Simulation summary

| Formula | Symmetry | System | experiment | Theory | Calculated band gap [eV] |
|---|---|---|---|---|---|
| hexagonal diamond Si | P63/mmc | +1% uniaxial deformation along [1-100], cell otherwise fixed | unstrained Si (4-layer polytype, P63/mmc): band gap = 1.2 eV (optical transmission) | PBE0 | 1.67 |
| AlBNAs | P-6m2 | biaxially strained by -0.5% in the (0001) plane | - | PBE+D3 | 0.64 |
| rock-salt CdTe | - | - | CdTe (zincblende, F-43m): band gap = 1.43 eV (298 K) | optB86b-vdW | 0.00 |
| Ti2TaCo6Al3 | Pmm2 | - | - | optB86b-vdW | 0.00 |
| Ni3CuAl4 | P4/mmm | - | - | r²SCAN+rVV10 | 0.00 |
| SnSSe | P-6m2 | - | SnSSe (alloy, P-3m1): band gap = 1.59 eV (nanostructure, diffuse reflectance) | PBE+D3(BJ) | 0.00 |
| AuCuSn2 | P-3m1 | +0.75% uniaxial deformation along [1-100] | - | GGA-PBE | 0.00 |
| Ge3Si3N8 | P-6 | biaxially strained by +3.6% in the (0001) plane | - | GGA-PBE | 2.04 |